Calculated properties

Calculations on RuCo3Ge3Si (R3) with PBEsol yield a formation energy of -0.36 eV/atom.
With LDA, we obtain for Fe2CoPtNi2 (P4mm) a lowest optical phonon at the zone centre (negative if imaginary) of 86.06 cm⁻¹.
With rVV10, we obtain for C4HN5 (P21/c) a mean electron effective mass of 2.41 m_e.
With LDA, we obtain for cubic BP a hole mass (harmonic mean over directions) of 0.282 m_e.
With PBEsol+D3(BJ), we obtain for demicheleite-(Cl) (BiClS) a hole mass (harmonic mean over directions) of 0.719 m_e.
With r2SCAN, we obtain for Heusler-type Mn3Si ((001) plane strained biaxially by +1%) a density of states within about 0.2 eV of the Fermi level of 0.576 states/eV per atom, a mean Fermi velocity of 2.606 10⁵ m/s, a spin polarisation near the Fermi level of 58.71 % and a largest spin moment on one atom of 2.886 μB. When unstrained Mn3Si (DO3, Fm-3m) is measured, the ordered moment is 1.72 μB (for Mn, B site).
With HSE06, we obtain for C4Ir5RuTa2 (I4/mmm) a formation energy of 0.76 eV/atom.
With MS2, we obtain for CoH6Rb3 (Fm-3m) (biaxially strained by +2.4% in the (111) plane, cell otherwise fixed) a mean electron effective mass of 0.78 m_e.
Calculations on Pb3Se3SnTe (Amm2) ((001) plane strained biaxially by -2%) with r2SCAN yield a longest distance from Sn to its first shell of neighbours of 3.141 Å and a strain normal to the (001) plane of 1.458 %.
Calculations on Ca3N3Nb (Cmcm) with r2SCAN yield a shear modulus (Hill average) of 48.37 GPa, a Young's modulus (Hill average) of 122.3 GPa, a Poisson's ratio (Hill average) of 0.265, a longitudinal speed of sound in a polycrystal of 6.543 km/s and a transverse speed of sound in a polycrystal of 3.702 km/s.
Calculations on Au2Pb2ScY (P3m1) with PBEsol yield a volume of 23.1 Å³/atom.
With AM05, we obtain for V3Zn (Pm-3m) (with the lattice vectors of V3Ag) a net magnetic moment of 0.23 μB/atom.
With r2SCAN, we obtain for bcc W a density of states within about 0.2 eV of the Fermi level of 0.402 states/eV per atom and a mean Fermi velocity of 8.567 10⁵ m/s.
With HSE06, we obtain for BGa3N3P (Cm) (6 GPa) (remark: doubtful) a calculated smallest direct gap of 0.650 eV.
With EV93, we obtain for C4O2Se4 (P21/c) (-0.75% biaxial strain in the (010) plane) a hole mass (harmonic mean over directions) of 3.831 m_e.
Calculations on simple cubic P with HSE06+D3(BJ) yield a volume of 13.5 Å³/atom. Experimentally, P (Cmce) has a volume of 19.03 Å³/atom (293 K, diffraction).
Calculations on B2 CoFe (Pm-3m) with PBEsol yield a formation energy of -0.03 eV/atom.
With PBEsol, we obtain for MgHfSi2O7 (C2) a formation energy of -3.11 eV/atom.
Calculations on Ge2STe (Pmc21) with r2SCAN (remark: doubtful: it relaxed to a cell whose proportions differ from the given one's by over 8%) yield a calculated band gap of 0.78 eV.
With LDA, we obtain for O3SrTi (P4mm) (remark: doubtful) a hole mass (harmonic mean over directions) of 1.107 m_e.
With r2SCAN, we obtain for Co3Ni2Y (P6/mmm) (two-up, one-down spin sequence) a density of states within about 0.2 eV of the Fermi level of 0.825 states/eV per atom, a spin polarisation near the Fermi level of -32.82 % and a largest spin moment on one atom of 1.789 μB.
With PET-OMat-S (machine-learned potential), we obtain for CrMn2Pd (Fm-3m) (with the lattice vectors of CrMn2Ni) an elastic constant C11 of -30.18 GPa, an elastic constant C12 of 35.93 GPa and an elastic constant C44 of 59.23 GPa.
Calculations on Al2Ta (P6422) with optB86b-vdW yield a density of states within about 0.2 eV of the Fermi level of 0.693 states/eV per atom.
With HSE06, we obtain for GeInP (R3m) a formation energy of 0.08 eV/atom.